Calculated properties

Compound & Space group & System & Method & Remark & Enthalpy of formation [eV atom⁻¹] & experiment \\
\hline
cubic perovskite AlLaO$_3$ & - & - & r2SCAN & - & -3.6 & AlLaO3 (perovskite, R-3c): formation enthalpy -1801.6 kJ/mol (298 K) \\
ordered Hf$_{0.5}$Ti$_{0.5}$S$_2$ & Cmmm & - & r2SCAN & - & -1.5 & - \\
Zn$_2$SiO$_4$ phase II & - & - & AM05 & doubtful: it includes the strain energy of another functional's geometry & -2.0 & Zn2SiO4 (willemite, R-3): formation enthalpy -1636.5 kJ/mol, or -2.423 eV/atom (298 K) \\
ordered W$_{0.5}$Mo$_{0.5}$S$_3$ & Amm2 & - & rev-vdW-DF2 & - & -0.3 & - \\
Ni4Si3Ge & Pm & - & PET-OMat-S (machine-learned potential) & - & -0.4 & - \\
L12 AuNi$_3$ & - & - & r2SCAN & doubtful: it includes the strain energy of another functional's geometry & 0.1 & - \\
Re4S5Se3 & No. 156 & - & PBE+D3(BJ) & - & -0.3 & - \\
ordered Ge$_{0.75}$Sn$_{0.25}$ & P3m1 & - & LAK & - & 0.1 & - \\
ordered Hf$_{0.75}$Zr$_{0.25}$O$_2$ & C2/c & - & SevenNet-l3i5 (machine-learned potential) & - & -3.5 & - \\
Ag2ZnSnTe4 & I-42m & - & LDA & doubtful: it includes the strain energy of another functional's geometry & -0.1 & - \\
RuMo2Si6 & P-3m1 & - & r2SCAN & - & -0.1 & - \\
alpha-cristobalite SiO2 & P41212 & - & LDA & - & -3.0 & formation enthalpy -906.9 kJ/mol (α-cristobalite, 298 K) \\
NiCo$_2$Fe$_3$ & P4/mmm & - & LDA & doubtful: it includes the strain energy of another functional's geometry & 0.1 & - \\
Fe3SbO7 & R3m & - & PBE & - & -1.1 & - \\
Ni$_3$CoSi$_8$ & Cmmm & - & MACE-MPA-0 (machine-learned potential) & - & -0.4 & - \\
Co$_4$N & Pm-3m & moments aligned ferromagnetically & PBEsol & - & 0.0 & - \\
HfSiC$_2$ & P6$_3$mc & - & optB88-vdW & doubtful: it includes the strain energy of another functional's geometry & -0.1 & - \\
SnTiBa$_2$O$_6$ & P4/mmm & - & r2SCAN & - & -3.0 & - \\
AlScO$_3$ & C2/c & - & MACE-MPA-0 (machine-learned potential) & - & -3.3 & - \\
Sn$_4$VBa$_5$O$_{15}$ & Cmmm & - & PBE+U & - & -2.6 & - \\
ZnSiP$_2$ & Ama2 & - & PET-MAD-S 1.6 (machine-learned potential) & - & -0.3 & ZnSiP2 (I-42d): formation enthalpy -123.9 kJ/mol, or -0.321 eV/atom \\
Pb3Zr2SnO9 & P4mm & - & PBE & doubtful: it includes the strain energy of another functional's geometry & -2.1 & - \\
M-TaYO$_4$ & C2/c & - & PBE & doubtful: it includes the strain energy of another functional's geometry & -3.3 & formation enthalpy -2067 kJ/mol (powder, 298 K, oxide melt solution calorimetry) \\
Ta2TiCo9 & P-3m1 & - & PBE & - & -0.2 & - \\